cubic Fe4N (space group Pm-3m); PBE (remark: doubtful); volume per atom 11.0 A^3/atom [experimental value: Fe4N (P-43m): volume 10.89 Å³/atom (diffraction)]
hexagonal Mo3ReS8 (space group P-6m2); PBE+D3(BJ); a-axis lattice constant 3.148 Å; c-axis lattice parameter 24.02 Å; D_calc 5.885 g cm⁻³; average nearest-neighbor distance 2.398 Å; smallest first-neighbour distance of rhenium 2.394 Å; d_max from Re to its first coordination shell 2.394 Å
wurtzite ZnO (space group P63mc), +2% uniaxial strain along [1-100], other dimensions held; SevenNet-l3i5 (machine-learned potential); lowest Γ-point phonon frequency excluding acoustic modes (imaginary reported as negative) 92.69 cm-1
tetragonal YVO2Se2 (space group P-4m2), under 6 GPa pressure; LDA (VWN); near-Fermi-level density of states (DOS, window half-width ≈ 0.2 eV) 0.546 states/eV per atom
PbSnCl6 (space group R3); PET-OMat-S+D3(BJ) (machine-learned potential); VRH shear modulus G 5.13 GPa; polycrystalline Young's modulus (Hill) 13.53 GPa; elastic modulus C11 23.97 GPa; elastic modulus C12 13.73 GPa; elastic modulus C13 6.10 GPa; elastic modulus C33 16.67 GPa
trigonal HfSiC2 (space group P3m1), -1% uniaxial deformation along [0001]; PBEsol; volume per atom 12.9 A^3/atom
trigonal CoPdNiSi6 (space group P3m1); revTPSS; near-Fermi-level density of states (DOS, window half-width ≈ 0.2 eV) 0.204 states/eV per atom
rutile FeF2 (space group P4_2/mnm); HSE06; calculated Eg 3.57 eV
ZnSe2 (space group P63/mmc); PET-OMat-S (machine-learned potential) (remark: doubtful: it includes the strain energy of another functional's geometry); energy relative to the pyrite phase 273.0 meV per atom
zinc-blende ScN; r2SCAN; calculated Eg 2.85 eV [experimental value: ScN (Fm-3m): band gap 0.9 eV]
ZrSeTe, 2D sheet, lattice parameters set to MoSeTe values; LDA; near-Fermi-level density of states (DOS, window half-width ≈ 0.2 eV) 0.486 states/eV per atom
trigonal Ga3AlN4 (space group P3m1); GFN1-xTB (tight binding); volume per atom 12.8 A^3/atom
monoclinic SrSn3O4 (space group Cm); LDA (remark: doubtful: it includes the strain energy of another functional's geometry); formation enthalpy -1.82 eV atom⁻¹
Ga3AlB2P6 (space group P-6m2); r²SCAN+D3(BJ); near-Fermi-level density of states (DOS, window half-width ≈ 0.4 eV) 0.311 states/eV per atom
polar orthorhombic ZrO2, -2.4% uniaxial deformation along [100]; r2SCAN; a-axis lattice constant 5.161 Å; unit cell dimension b 5.115 Å; c-axis lattice parameter 5.124 Å; D_calc 6.051 g cm⁻³; average nearest-neighbor distance 2.074 Å; smallest first-neighbour distance of zirconium 2.045 Å [experimental value: ZrO2 (Pca21): a = 5.26, b = 5.068, c = 5.077 Å (diffraction, on the paper's own axes); unstrained ZrO2 (phase not stated): density 6.1 g/cm³ (ceramic, approximate value)]
triclinic Cd4Si3GeN8 (space group P1), lattice parameters set to Zn4Si3GeN8 values; PBEsol; electron effective mass 0.34 m_0
BaPbHfZrO6 (space group Pmmm), -1.5% biaxial strain in the (001) plane; PBEsol; d_max from Pb to its first coordination shell 2.968 Å; perpendicular strain ε⊥ along the (001) normal 1.145 %
rhombohedral LaYAlGaO6 (space group R3), +3% (0001) biaxial strain, out-of-plane dimension fixed; PBE; hole effective mass mh* harmonically averaged over directions 1.098 m_0; strain energy 25.34 meV per atom; ⟨σ∥⟩ (tension positive) 11.47 GPa
cubic NdS (space group Fm-3m); r2SCAN; volume per atom 24.1 A^3/atom [experimental value: volume 23.16 Å³/atom (diffraction)]
rhombohedral ScBi2GaO6 (space group R3); SevenNet-l3i5 (machine-learned potential); elastic modulus C44 44.27 GPa; VRH Poisson's ratio 0.296; isotropic aggregate VP 4.579 km s⁻¹; polycrystalline transverse sound velocity 2.462 km s⁻¹; ΘD (elastic) 346.4 K
tetragonal Ca2HfMnBi4 (space group P-4m2), ε_biax = +0.75% in the (001) plane; PBEsol; volume per atom 27.1 A^3/atom
SnGe3Si8 (space group P3m1); GFN1-xTB (tight binding); elastic modulus C44 31.26 GPa
wurtzite GaP; MACE-MPA-0 (machine-learned potential) (remark: without LO-TO splitting); maximum zone-center phonon frequency (no LO-TO splitting) 349 cm-1 [experimental value: GaP (F-43m): highest zone-centre phonon 364.8 cm⁻¹ (far-infrared ellipsometry)]
rhombohedral Ga5AlN6 (space group R3), +0.5% uniaxial deformation along [0001]; r2SCAN; average strain perpendicular to the loading direction -0.095 %